Calculated properties

1. Mo1 S1 Se1 [P3m1], Vac<sub>S</sub><sup>0</sup> (site 2 of 4), relative to the pure elements, supercell of 36 atoms: optB88-vdW (remark: doubtful: it includes the strain energy of another functional's geometry) E<sub>form</sub> 3.22 eV
2. Al1 As6 Ga1 In4(010) [Cm], thickness t = 18.9 Å: HSEsol theoretical band-gap energy 1.13 eV
3. Al1 B3 Sb4 [P-43m]: HSE theoretical band-gap energy 0.44 eV
4. N1 W1 [P6<sub>3</sub>/mmc]: LAK density of states within about 0.4 eV of the Fermi energy 0.389 states/eV per atom
5. N6 Nb2 Ta3 V1 [P31m]: GGA-PBE density of states within about 0.4 eV of the Fermi energy 0.165 states/eV per atom, formation energy referenced to the P31m phases of TaNbN<sub>2</sub> and TaVN<sub>2</sub> -5.401 meV atom⁻¹
6. Ag1 Al2 Co1(110) [P4/mmm], thickness t = 4.0 Å: GGA-PBEsol surface energy 1.68 J/m2
7. In2GaAl2As5 [R3m], (11-20) surface, 6.3 Å film: GGA-PBE surface energy 0.56 J/m2
8. GeSi2N4 [Pm]: GGA-PBE cell parameter a 7.785 Å, unit cell dimension b 2.985 Å, lattice constant c 7.815 Å, mass per unit volume 3.891 g/cm^3, mean nearest-neighbour distance 1.757 Å, β (conventional cell) 119.7 °
9. SnSSe [P3m1], neutral Sn vacancy (next to 3 S and 3 Se), 36-atom cell: PBE+D3(BJ) (remark: doubtful: the moment doesn't fit the electron count, so bands are partly filled on this k-mesh) total magnetic moment per cell 0.685 Bohr magnetons, maximum spin magnetic moment on a single atom 0.117 Bohr magnetons
10. Au1 Ga1 Li1(110) [F-43m], thickness t = 14.9 Å: RPBE+D3 (remark: doubtful: it includes the strain energy of another functional's geometry) surface energy 0.96 J/m2
11. Mo(110), thickness t = 4.5 Å: r²SCAN work function Φ 4.44 eV [lab value: work function 4.95 eV ((110) face)]
12. ordered Mg<sub>0.25</sub>Zn<sub>0.75</sub>O [Pm-3m], F<sub>i</sub><sup>0</sup>, relative to the pure elements, supercell of 32 atoms: GGA-PBE E<sub>form</sub> 1.42 eV
13. C1 Na1(110) [I4<sub>1</sub>/acd], thickness t = 7.1 Å: PET-OMAD-S (machine-learned potential) surface energy 0.45 J/m2
14. Sn3Ge3Si2 [P3m1], neutral Sn-on-Si antisite (next to 1 Ge and 3 Sn), 32-atom cell, from the pure elements: GGA-PBE E<sub>form</sub> 0.20 eV
15. SnSi5C6 [P3m1], P substituting for C (site 2 of 6), 1 in 24: HSE (remark: doubtful) total magnetic moment per cell 0.500 Bohr magnetons, maximum spin magnetic moment on a single atom 0.010 Bohr magnetons
16. Bi1 O4 V1(100) [P4/nbm], thickness t = 11.2 Å: GGA-PBE (remark: doubtful: it includes the strain energy of another functional's geometry) surface energy 0.10 J/m2